{"formula": "PbZrTe3", "sg": "R3m", "xc": "optB88-vdW", "formation energy [eV per atom]": -0.7}
{"formula": "Sn3Pb2Si", "sg": "Cm", "xc": "LAK", "average volume per atom [Å^3/atom]": 37}
{"formula": "antifluorite lithium telluride", "sg": "Fm-3m", "xc": "RPBE+D3", "remark": "without LO-TO splitting", "highest-frequency Γ mode without LO–TO splitting [1/cm]": 303}
{"formula": "RbAgF3", "sg": "Pm-3m", "case": "started as I4/mcm", "xc": "GGA-PBE", "average volume per atom [Å^3/atom]": 18, "experiment": "RbAgF3 (I4/mcm): volume = 16.94 Å³/atom (diffraction)"}
{"formula": "InAl5N6", "sg": "R3", "xc": "SevenNet-l3i5+D3(BJ) (machine-learned potential)", "formation energy [eV per atom]": -1.3}
{"formula": "Ta3WC4", "sg": "C2/c", "xc": "PET-MAD-S 1.6 (machine-learned potential)", "shear sound speed (polycrystalline) [km s⁻¹]": 3.216, "Debye temperature derived from elastic moduli [K]": 480.4}
{"formula": "HfSeO", "case": "sheet, +2% biaxial strain in its plane", "xc": "r2SCAN meta-GGA", "lowest q = 0 optical phonon frequency ν_opt (minus sign if imaginary) [1/cm]": 125.3}
{"formula": "Mo2SSe3", "case": "nanosheet", "xc": "GGA-PBE", "remark": "doubtful", "electron affinity χ [eV]": 3.8}
{"formula": "FeCoAgPb", "sg": "F-43m", "xc": "GGA-PBEsol", "avg. Fermi velocity v_F [10⁵ m/s]": 2.945, "max. atomic spin moment m_s [μ_B]": 2.877}
{"formula": "PtNi3Si4", "sg": "R3", "xc": "DFT-LDA", "average volume per atom [Å^3/atom]": 12}
{"formula": "NaGaSeTe", "sg": "P4/mmm", "xc": "PET-OMAD-S (machine-learned potential)", "average volume per atom [Å^3/atom]": 24}
{"formula": "ZrTiNb2Si4", "sg": "Pmm2", "xc": "AM05", "DOS within ~0.2 eV of E_F [states/eV per atom]": 0.511}
{"formula": "LiYZn6P5", "sg": "I4mm", "case": "at 0.5 GPa", "xc": "PBE+D3(BJ)", "average volume per atom [Å^3/atom]": 17}
{"formula": "Ti2Si3C5", "sg": "P3m1", "case": "+2.4% uniaxial strain along [1-100]", "xc": "DFT-LDA", "theoretical direct band gap [eV]": 1.097}
{"formula": "FeIrNi2", "sg": "Pmm2", "case": "at 3 GPa", "xc": "GGA-PBE", "remark": "doubtful", "DOS within ~0.2 eV of E_F [states/eV per atom]": 1.092}
{"formula": "Mg4As2O9", "sg": "P-3", "case": "at 6 GPa", "xc": "GGA-PBE", "ΔV/V [%]": -3.747}
{"formula": "TiO2 (titania)", "sg": "P3_221", "xc": "GFN1-xTB (tight binding)", "lowest q = 0 optical phonon frequency ν_opt (minus sign if imaginary) [1/cm]": 38.78}
{"formula": "In2GaAlP4", "sg": "R3m", "xc": "SevenNet-l3i5 (machine-learned potential)", "formation energy [eV per atom]": -0.3}
{"formula": "cubic CsPbBr3", "sg": "Pm-3m", "case": "-3% uniaxial strain along [110]", "xc": "GGA-PBEsol", "mass density [g cm⁻³]": 4.811, "nearest-neighbor distance averaged over all atoms [Å]": 3.144, "distance from bromine to the closest atom in its first coordination shell [Å]": 2.922, "maximum distance from Br to its first-shell neighbors [Å]": 2.934, "mean transverse strain ε_trans [%]": 1.183, "experiment": "unstrained CsPbBr3 (orthorhombic, Pnma): density = 4.86 g/cm³"}
{"formula": "Hf3Nb2CN4", "sg": "R-3m", "xc": "PET-OMAD-S (machine-learned potential)", "average volume per atom [Å^3/atom]": 11}
{"formula": "SiSn", "sg": "P6_3mc", "xc": "HSE06 hybrid DFT", "theoretical direct band gap [eV]": 0.689}
{"formula": "CrNbO4", "sg": "Cmmm", "case": "+2.25% uniaxial strain along [010]", "xc": "GGA-PBEsol", "magnetic moment per atom [μB/atom]": 0.5}
{"formula": "Ti7NiSi8", "sg": "Pm", "xc": "GGA-PBEsol", "DOS within ~0.4 eV of E_F [states/eV per atom]": 0.577}
{"formula": "Ti2VMoSi8", "sg": "C222", "case": "+4.5% shear strain between [100] and [001]", "xc": "PET-MAD-S 1.6 (machine-learned potential)", "strain energy E_s [meV per atom]": 11.23, "shear component of the stress tensor [GPa]": 6.257}